[r2SCAN0] antifluorite Li₂O: volume = 7.8 Å³/atom [measured: volume = 8.26 Å³/atom (diffraction)]
[r2SCAN+U] F6 Mn1 V1 (R3̄): volume = 13.2 Å³/atom